First-principles data

According to HSE, Ba2Sc2O5 (P4/mmm) has a calculated band-gap energy of 3.0 eV.

At the PBEsol+DMFT level, CrCu₂Se₄ (I4̄2m) ([001] axis strained uniaxially by -1%) shows a calculated band-gap energy of 0.0 eV.

At the evGW0@PBEsol level, HgPdCs₂Br₆ (I4/mmm) ([100] axis strained uniaxially by -1%) shows a calculated band-gap energy of 2.5 eV.

According to r2SCAN+rVV10, Mo2Re2S3Te5 (P3m1) (at 1 GPa) has a calculated band-gap energy of 0.0 eV.

At the r²SCAN level, B2 AlRu (strained +1.5% in shear between [001] and [110]) shows a calculated band-gap energy of 0.0 eV. Experiment gives unstrained AlRu (Pm-3m) a band gap of 0 eV (metallic, no gap).

According to LDA+SOC, CSe₂ (P4₂/mnm) (external pressure of 2 GPa) has a calculated band-gap energy of 1.4 eV.

According to r²SCAN, GaAgSe₂ (P3m1) has a calculated band-gap energy of 0.4 eV. Measurements on GaAgSe2 (I-42d) find a band gap of 1.8 eV.

According to HSE, Ca₃GeO (Imma) (+2.25% axial strain along [010] at fixed cross-section) has a calculated band-gap energy of 0.5 eV. In experiments on Ca3GeO (Imma), the optical gap is 0.8 eV (from a Tauc plot for a direct gap, at room temperature, by diffuse reflectance, on a pressed powder).

At the GGA-PBEsol level, KReF6 (R-3m) shows a calculated band-gap energy of 0.0 eV.

According to HSE, EuMg5 (F-43m) has a calculated band-gap energy of 0.0 eV.

At the B3LYP level, Zn₂LiSr₂Sb₃ (P6₃/mmc) (external pressure of 0.5 GPa) (remark: doubtful) shows a calculated band-gap energy of 0.2 eV.

At the HSE level, LaSnSbO6 (P312) shows a calculated band-gap energy of 5.1 eV.